First-principles data

C15 ZrCo2 in Fd-3m
functional: r²SCAN
crystal cohesive energy: 5.24 eV atom⁻¹

Ca4GdO(BO3)3 in Cm
functional: r2SCANh
remark: in its own antiferromagnetic order
total magnetic moment per atom: 0.00 μ_B/atom

B1 PbS
functional: HSEsol
elastic stiffness coefficient c33: 155 GPa
elastic stiffness coefficient c44: 21.8 GPa
elastic stiffness coefficient c66: 21.8 GPa
experimental value: C44 = 25 GPa (galena, single crystal, 298 K)

TiBe12 in I4/mmm
functional: revPBE+D3
total magnetic moment per atom: 0.00 μ_B/atom

α-Na3AlF6
functional: PET-OMATPES (a learned potential that was trained on r2SCAN), at its own relaxed structure and not DFT's
volume: 11.4 A^3/atom
experimental value: volume = 11.75 Å³/atom (diffraction)

orthorhombic MgIn2S4 in Imma
functional: vdW-DF3-opt2
remark: in the model cell's axes, which needn't be the real crystal's
elastic stiffness coefficient c11: 119 GPa
elastic stiffness coefficient c12: 35.8 GPa
elastic stiffness coefficient c13: 60.8 GPa
elastic stiffness coefficient c33: 88.2 GPa
elastic stiffness coefficient c44: 37.9 GPa
elastic stiffness coefficient c66: 13.7 GPa

CaMn2O4 in Pbcm
functional: HSE06
formation energy per atom: -2.30 eV atom⁻¹

orthorhombic InI in Cmcm
functional: BLYP
remark: it relaxed far from the starting structure
volume: 75.9 A^3/atom
experimental value: volume = 37.35 Å³/atom (diffraction)